DFT results

Formula	Space group	System	Theory	Remark	Atomic volume [Å³/atom]	measured
Mg5 S2 Te3	I4̄m2	-	OFR2	-	28.1	-
CdGaAsS	R3m	-	PBEsol	-	23.6	-
In1 O3 P1 Sr3	P6₃/mmc	-	PBEsol	-	23.8	-
Cu8 Ni1	I4/mmm	-	PBEsol	-	11.2	-
KSbS2	C2/c	-1.5% uniaxial strain along [010]	r2SCAN	-	29.6	-
yttrium orthoaluminate	Pmc2₁	-	PBEsol	-	10.8	YAlO3 (P63/mmc): volume = 12.34 Å³/atom (diffraction)
Bi1 K1 Li2	Pmmn	-	r2SCAN	-	29.1	-
Ba1 Cd1 O1 Po1	P6₃mc	+0.75% biaxial strain in the (10-10) plane	PBEsol	-	28.8	-
orthorhombic zinc germanium nitride	Pna2₁	-2% uniaxial strain along [100]	PBEsol	-	11.2	unstrained ZnGeN2 (Pna21): volume = 11.40 Å³/atom (diffraction)
Au1 O1	P4₂/mmc	-	PBEsol	-	14.9	-
Cu5 Ti1	Cmmm	-	EAM (force field)	doubtful: it relaxed to a cell whose proportions differ from the given one's by over 8%	13.1	-
As2 Cd2 Ge1 P1 Sb1 Si1	P1	-	SevenNet-l3i5 (machine-learned potential)	-	26.3	-
Al1 Cu4 Mg1	F4̄3m	-	HSE06	-	13.8	-
N5 Nb1 Ta2 V2	P3m1	-	r2SCAN	-	10.0	-
Cu2FeSiSe4	Fmm2	-	PBEsol	-	20.3	-
CaLaZnIn	F-43m	-	r2SCAN	-	27.9	-
Al1 As1 O6 Sr2	Fm3̄m	+1% uniaxial strain along [111]	PBEsol	-	10.8	-
Al2 B1 N1 P2	Cm	-	PBEsol	-	13.8	-
N4 Nb2 Ti1 V1	Pmm2	-	r2SCAN	-	9.9	-
shirokshinite (KNaMg₂Si₄O₁₀F₂)	-	-	PET-MAD-S 1.6 (machine-learned potential)	-	12.0	volume = 12.02 Å³/atom (diffraction)
Na4 S1 Se1	P4/mmm	-	TPSS	-	25.2	-
A15 vanadium-gallium	-	-	HISS	-	13.1	-
Hg3 S2 Te2 Zn1	Amm2	-	LDA	-	27.4	-
Fr2 H3 Rb1	I4/mmm	-	PBEsol	-	30.2	-